Task: estimate the HSE06 result for a 2D form of Pd1 Se4 Sn1.
Answer: theoretical largest gap near EF 1.219 eV and theoretical HOMO-LUMO gap 1.219 eV

Task: estimate the r²SCAN result for substitutional aluminum on the cobalt site (site 2 of 5) in rhombohedral Co5 Ni1 Pd2 (R3m, no. 160) (20% Al doping).
Answer: density of electronic states g(E) within roughly 0.4 eV on either side of the Fermi level 0.887 states/eV per atom, DOS spin polarization near EF -63.93 %, net spin magnetization integrated over the cell 8.295 μ_B and max. atomic spin moment ms 1.994 μ_B

Q: What does LDA give for neutral carbon in an interstitial position in tetragonal titanium(II) telluride (P4/nmm, no. 129) (Ti-rich case, periodic cell with 32 atoms) (remark: doubtful: it includes the strain energy of another functional's geometry)?
A: The formation energy is 1.55 eV.

Task: estimate the HSE06 result for an orthorhombic In2 Pd1 Sc1(0 0 1) slab (Cmcm, no. 63) (10.9 Å thick).
Answer: density of electronic states g(E) within roughly 0.2 eV on either side of the Fermi level 0.447 states/eV per atom

Task: estimate the optB88-vdW result for a CaBe2Ge2-type SrPd₂Sb₂(1 0 0) slab (13.9 Å thick) (remark: doubtful: it includes the strain energy of another functional's geometry).
Answer: surface energy σ 0.68 J m⁻²

Q: What does r²SCAN give for a neutral missing calcium atom in hexagonal Ca2 Cu1 Mg2 P3 (P6₃/mmc, no. 194) (calculated in a cell of 48 atoms)?
A: The average nearest-neighbor outward relaxation at the defect site is 0.011 Å and the largest host-atom relaxation distance is 0.145 Å.

Experiment gives GaP (P63mc) a band gap of 2.19 eV (nanostructure, film, 10 K, photoluminescence excitation).
Task: estimate the HSE12s result for wurtzite gallium monophosphide (P6₃mc, no. 186).
Answer: theoretical largest gap near EF 2.198 eV and theoretical HOMO-LUMO gap 2.198 eV

Task: estimate the HSE06 result for an orthorhombic Al2 Ga1 P3(1 1 0) slab (C222₁, no. 20) (5.2 Å thick).
Answer: theoretical E_gap 2.39 eV

Task: estimate the r²SCAN result for a neutral zinc-on-aluminum antisite (5-fold site) in tetragonal Al3 Ca2 Mg1 Zn4 (P4̄m2, no. 115) (30-atom cell, μi = μi(pure element)).
Answer: formation energy 0.09 eV

Task: estimate the MS0 result for a monoclinic Ge5 Sn1(0 0 1) slab (P2₁/m, no. 11) (H-terminated 10.1 Å slab).
Answer: CBM depth below vacuum 4.29 eV

Q: What does PBEsol+DMFT give for substitutional niobium on the zirconium site in orthorhombic K2 Li2 Te4 Zr1 (C222, no. 21) (1-in-4 replacement)?
A: The largest paramagnetic-state d-shell local moment at long times is 0.971 μ_B and the instantaneous d-shell moment (maximum over sites) is 1.850 μ_B.

Q: What does rMS-RPBEl give for substitutional potassium on the strontium site (11-fold site) in hexagonal Bi2 Pt1 Sr6 (P6̄2m, no. 189) (1-in-18 replacement) (remark: doubtful: it includes the strain energy of another functional's geometry)?
A: The ΔE_sub is 0.63 eV.

Q: What does GGA-PBEsol give for the (100) surface of CsAsF4 (C2) (7.6 Å film)?
A: The E_vac − E_VBM is 6.90 eV.

Task: estimate the r2SCAN+rVV10 result for substitutional niobium on the zinc site in zinc gallium oxide spinel (1-in-4 replacement).
Answer: ΔE_sub 2.56 eV

Task: estimate the HSE06 result for Hg substituting for Na in NaAgF2 (R-3m) (1 in 7) (remark: doubtful: it includes the strain energy of another functional's geometry).
Answer: ΔE_sub 4.82 eV

Task: estimate the r²SCAN result for orthorhombic Fe1 P2 Ru1 (Pmc2₁, no. 26).
Answer: density of electronic states g(E) within roughly 0.4 eV on either side of the Fermi level 0.313 states/eV per atom, DOS spin polarization near EF -43.64 % and max. atomic spin moment ms 0.486 μ_B